VCrMoMn (No. 131) | SevenNet-l3i5 (machine-learned potential) | atomic volume: 12.9 Å^3/atom
Cd<sub>2</sub>Zn<sub>2</sub>Se<sub>3</sub>Te (No. 156) | r2SCAN | atomic volume: 27.2 Å^3/atom
yttrium(III) sulfide (No. 164) | LDA+SOC | atomic volume: 22.0 Å^3/atom [measured: Y2S3 (P21/m): volume = 23.57 Å³/atom (293 K, diffraction)]
Al<sub>4</sub>GaNP<sub>4</sub> (No. 44), -1% [001] uniaxial strain | r2SCAN | atomic volume: 18.2 Å^3/atom
Sr<sub>3</sub>SnS (No. 221) | LDA | atomic volume: 33.5 Å^3/atom
C<sub>10</sub>H<sub>18</sub>Br<sub>2</sub>N<sub>4</sub>S<sub>2</sub>Sn (No. 2), at p = 1.5 GPa | r²SCAN+D3(BJ) | atomic volume: 10.2 Å^3/atom [measured: C10H18Br2N4S2Sn (P-1) at ambient pressure: volume = 11.75 Å³/atom (293 K, diffraction)]
In6Al2O (Fm-3m) | r2SCAN | atomic volume: 22.6 Å^3/atom
LaAsSb (No. 129) | SevenNet-0 (machine-learned potential) | atomic volume: 27.7 Å^3/atom
RbK₂P (Fm3̄m) | r2SCAN | atomic volume: 31.8 Å^3/atom
PtSeO<sub>4</sub> (No. 63), at p = 5 GPa | PBEsol | atomic volume: 11.2 Å^3/atom
CdMoF6 (R-3), -1.6% biaxial strain in the (0001) plane | r²SCAN+rVV10 | atomic volume: 13.7 Å^3/atom
MgAu<sub>2</sub>Ga (No. 225), (001) plane strained biaxially by +2.4% | mBEEF | atomic volume: 16.3 Å^3/atom [measured: unstrained MgAu2Ga (P63/mmc): volume = 17.91 Å³/atom (297 K, diffraction)]
Ga2Al2N3P (R3m), +1% biaxial strain in the (0001) plane | r2SCAN | atomic volume: 13.0 Å^3/atom
Mg<sub>4</sub>Rh<sub>2</sub>PtAu (No. 166), (0001) plane strained biaxially by +1% | PBEsol | atomic volume: 15.4 Å^3/atom
CuIn<sub>3</sub>As<sub>2</sub>Se<sub>2</sub> (No. 115) | PBEsol | atomic volume: 26.2 Å^3/atom
Be<sub>2</sub>BO<sub>3</sub>H (No. 167), (0001) plane strained biaxially by +1.5% | PET-OMat-S+D3(BJ) (machine-learned potential) | atomic volume: 9.7 Å^3/atom
Ni<sub>3</sub>CuAl<sub>2</sub> (No. 156), (11-20) plane strained biaxially by +2.4% | r2SCAN | atomic volume: 12.2 Å^3/atom
TaNb<sub>3</sub>W<sub>2</sub>Mo<sub>6</sub> (No. 71), at p = 9 GPa | SevenNet-0 (machine-learned potential) | atomic volume: 16.1 Å^3/atom
Mg<sub>3</sub>Y<sub>3</sub>PtCu<sub>2</sub> (No. 189) | SevenNet-l3i5 (machine-learned potential) | atomic volume: 21.6 Å^3/atom
SrCaPd2In4Si2 (C2) | PET-OMAD-S (machine-learned potential) | atomic volume: 21.7 Å^3/atom
TiVCr<sub>2</sub>N<sub>4</sub> (No. 47), at p = 6 GPa | r2SCAN | atomic volume: 9.0 Å^3/atom
PbTi<sub>2</sub>RuO<sub>6</sub> (No. 225), at p = 8 GPa | MACE-MPA-0 (machine-learned potential) | atomic volume: 11.7 Å^3/atom
PbSnS<sub>2</sub> (No. 38), (001) plane strained biaxially by -1% | LDA | atomic volume: 23.0 Å^3/atom
Pt<sub>8</sub>Al (No. 139), -3% [001] uniaxial strain | MEAM (force field) | atomic volume: 14.7 Å^3/atom